Simulation summary

crystal; space group; case; measured; theory; remark; result
WScC2; I41/amd; -; -; DFT (PBEsol); -; "electron-phonon-coupling-weighted log-average phonon energy 16.7 meV; clean-limit London penetration depth 56 nm; superconducting coherence length in the clean limit 69 nm; relative width of the superconducting gap distribution on the Fermi surface 55 %; electron–phonon coupling constant times mean square phonon energy 962 meV²"
TlZr4C3; P63/mmc; (10-10)-oriented surface; -; DFT (r2SCAN); -; surface energy 1.95 J m⁻²
Rb4P2Se9; C2/c; (11-2)-oriented surface; -; r²SCAN+rVV10; may be polar; surface energy 0.29 J m⁻²
Mn3O5(OH); Pnma; -; -; DFT (r2SCAN); -; volume 9.4 A^3/atom
Zr5Ge4; P41212; (110)-oriented surface; -; DFT (r2SCAN); -; surface energy 1.65 J m⁻²
Ho4C2As; Cmcm; -; -; DFT (r2SCAN); -; "elastic shear modulus 66 GPa; tensile modulus 164 GPa"
Y2CaO4; Fd-3m; -; -; PBE0; -; E_form -3.49 eV/atom
chalcopyrite InAgTe2; -; (110)-oriented surface; -; DFT (r2SCAN); -; ionisation energy 5.37 eV
Ta2Zn3O8; C2/c; -; volume = 12.26 Å³/atom (diffraction); r²SCAN, at 300 K with vibrations; -; V(300 K) from r2SCAN with phonon contributions 12.31 A^3/atom
half-Heusler RhScTe; -; -; -; a fit to the RPA's screening (on r²SCAN's bands); -; range-separation parameter μ 1.38 Å⁻¹
ZnAg2GeSeS3; Cm; -; -; DFT (r2SCAN); -; E_form -0.43 eV/atom
B2 PtSc; Pm-3m; gap: HSE06, wavelength: 193, period: 100, width: 30, height: 150; -; Meep, on r²SCAN; -; "ER of the wire-grid polarizer (WGP) at 193 nm 20.4 dB; transmittance of the wire-grid polariser at a wavelength of 193 nm 35 %"
ScTbGe; I4/mmm; -; -; DFT (r2SCAN); -; "spectral bandwidth of optical hyperbolicity 0.00 eV; C* 6; color coordinate L* 76; a* 0.00; CIE b* 6; plasma energy (minimum over polarisation directions) 1.53 eV"
AlCuTeSe; Cc; -; -; a model fitted to full electron-phonon transport (PBEsol, on bands fitted to HSE06's, with spin-orbit coupling); not converged; optimised power factor S²σ for hole doping (directional mean, model calibrated on full matrix elements) 12 μW/(cm K²)
Rh7Ge; Cmmm; -; -; DFT (r2SCAN); -; bulk modulus B 263 GPa
LaPdSn; Pnma; -; -; DFT (r2SCAN); -; total magnetic moment per atom 0.00 μ_B/atom
Cu4GeO4; P42/n; -; -; perturbation theory (r²SCAN); -; ε_inf specified in the AMSET settings 6.5
CoCaSrN2; C2/m; -; -; Boltzmann equation in r²SCAN; without scattering by spins; "r2SCAN Boltzmann-transport lattice thermal conductivity anisotropy (highest/lowest direction) at 300 K 1.93; minimum over directions of the lattice thermal conductivity κ_l at 300 K from r2SCAN Boltzmann transport 4.44 W/(m·K); lattice thermal conductivity (κ_xx + κ_yy + κ_zz)/3 at 300 K in r2SCAN 6.72 W/(m·K)"
orthorhombic SnCa2; -; -; -; hybrid DFT (HSE06); -; E_form -0.70 eV/atom
SrSn2O3; Pnma; temperature: 300, mass of: Sr, mass: 40.1; -; Boltzmann equation in r²SCAN, with Sr's mass set to 40.1; -; "off-diagonal share of the phonon thermal conductivity at 300 K from r2SCAN Boltzmann transport with one atomic species assigned a different mass 7.41 %; 4-phonon to total scattering rate ratio τ_4ph⁻¹/τ_tot⁻¹ for heat-carrying modes with one element's mass rescaled (phonon BTE, r2SCAN, 300 K) 5.7 %; κ-weighted median phonon MFP at 300 K with mass substitution on one element (Boltzmann transport, r2SCAN meta-GGA) 23.5 nm; BTE-calculated LTC along the a axis at 300 K using r2SCAN with one element assigned a different mass 2.44 W/(m·K); κ_l,b (300 K, BTE, r2SCAN, mass substitution on one element) 6.20 W/(m·K); c-axis lattice thermal conductivity at 300 K from the Boltzmann transport equation in r2SCAN with the atomic mass of one element altered 1.96 W/(m·K)"
BiSn2Na2; Cmmm; -; -; r²SCAN+rVV10; -; total magnetic moment per atom 0.00 μ_B/atom
LiGaGe2O6; C2/c; -; -; r²SCAN+U; -; "mass per unit volume 5.00 g cm⁻³; E_hull (compound itself excluded from the hull) 25 meV/atom"
PtRb2As2; Cmcm; -; -; hybrid DFT (HSE06); -; computed smallest valence-to-conduction band separation at the same k-point 1.20 eV
WRh5; Cmcm; -; -; DFT (r2SCAN); -; E_form -0.18 eV/atom
Zn2SiO4; I-42d; -; -; r²SCAN+rVV10; -; lattice thermal conductivity along the most conductive direction at 300 K (BTE, r2SCAN) 10.63 W/(m·K)
Mo2TeSe3; Pbcm; temperature: 300, bands: hse06, carriers: electrons, doping: 19; -; AMSET without the carriers' screening of phonons (r²SCAN's bands fitted to HSE06's, with spin-orbit coupling); -; "n-type carrier mobility at 300 K computed with AMSET 696 cm² V⁻¹ s⁻¹; AMSET electron mobility along the second-best axis at 300 K 682 cm² V⁻¹ s⁻¹; relative contribution of polar optical phonons to electron scattering in the pure crystal at 300 K 81 %; inverse electron lifetime due to polar phonons in the impurity-free crystal at 300 K 3.2 per ps; electron drift mobility μ computed using AMSET at a carrier density of 10¹⁹ cm⁻³ and 300 K 140 cm² V⁻¹ s⁻¹; electrical conductivity at an electron concentration of 10¹⁹ cm⁻³ and 300 K (AMSET) 224 S/cm"
AgSrGe2; Pnma; -; -; DFT (r2SCAN); -; "mass per unit volume 6.13 g cm⁻³; E_hull (compound itself excluded from the hull) 20 meV/atom; cohesive energy 3.54 eV/atom; density of states at the Fermi level 0.26 per eV per atom"
Sc4YLa3O12; Pm; -; -; hybrid DFT (HSE06); -; volume 13.0 A^3/atom
V2C; P-3m1; (01-11)-oriented surface; -; DFT (r2SCAN); -; surface energy 2.65 J m⁻²
GaZn2CuTe4; I-42m; -; -; hybrid DFT (HSE06); -; largest principal value of the lattice thermal conductivity tensor at 300 K (HSE06, phonon BTE) 10.98 W/(m·K)
K3AsSe3; P213; -; -; phonons at Γ and the response to a field (r²SCAN+rVV10); -; "DC dielectric constant specified in the AMSET settings 7.7; effective polar-mode energy E_po 16 meV"
Bi2TeSe5; Cmcm; -; -; r²SCAN+D4; -; E_form -0.15 eV/atom